{"compound": "V₃WS₈", "space_group": "P6̄m2", "system": "lattice parameters set to WMo₃S₈ values", "method": "HSE06+D3(BJ)", "remark": "without LO-TO splitting", "highest Γ-point phonon frequency [cm-1]": 490}
{"compound": "WMo3Ru4", "space_group": "P-6m2", "method": "DFT-HSE06", "elastic stiffness constant C33 [GPa]": 618.0, "elastic stiffness constant C44 [GPa]": 127.1, "isotropic Poisson ratio (VRH)": 0.323, "polycrystalline longitudinal elastic wave velocity v_l [km/s]": 6.238, "aggregate shear-wave velocity V_S [km/s]": 3.190, "elastic-constant Debye temperature T_D [K]": 438.2}
{"compound": "Sr2CuInO3Te", "space_group": "P4/nmm", "method": "DFT-HSE06", "calculated E_gap [eV]": 1.08}
{"compound": "L12-ordered CoPt₃", "method": "vdW-DF-cx", "net spin moment [μ_B/atom]": 0.71, "expt.": "saturation moment per atom 0.7 μB"}
{"compound": "AuCsC₂", "space_group": "P4/mmm", "method": "DFT-HSE06", "volume [Å³ per atom]": 30.5}
{"compound": "Sn₂Cu₂Ni", "space_group": "P6̄m2", "method": "MACE-MPA-0 (machine-learned potential)", "lowest zone-center optical phonon frequency (negative if imaginary) [cm-1]": 68.65}
{"compound": "β-Ga2O3", "space_group": "C2/m", "method": "DFT-r2SCAN", "unit-cell parameter a [angstrom]": 12.26, "b-axis length [angstrom]": 3.039, "lattice parameter c [angstrom]": 5.808, "D_calc [g/cm3]": 5.926, "mean nearest-neighbor separation [angstrom]": 1.862, "conventional-cell β [deg]": 103.8, "expt.": "a = 12.21, b = 3.04, c = 5.8 Å (monoclinic beta, on the paper's own axes), density 5.88 g/cm³ (beta)"}
{"compound": "Cu₂AlTi", "space_group": "P4/nmm", "method": "DFT (LDA)", "ΔE_f [eV/atom]": -0.23}